Within RPBE, hcp Cd (space group P63/mmc) is found to have a volume of 24.2 A^3/atom. As measured, it has a volume of 21.59 Å³/atom (diffraction).

germanium(IV) sulfide (GeS2) (space group P4_2/nmc) was studied in PBE+D3, where its volume equals 22.9 A^3/atom. Experimentally, GeS2 (I-42d) has a volume of 22.88 Å³/atom (diffraction).

ordered Hg0.5Cd0.5Te (space group P-4m2) was studied in SevenNet-l3i5 (machine-learned potential), where its volume equals 36.7 A^3/atom.

Within GGA-PBEsol, ordered NiSi0.25Ge0.75 (space group P2_1/m) is found to have a volume of 12.8 A^3/atom.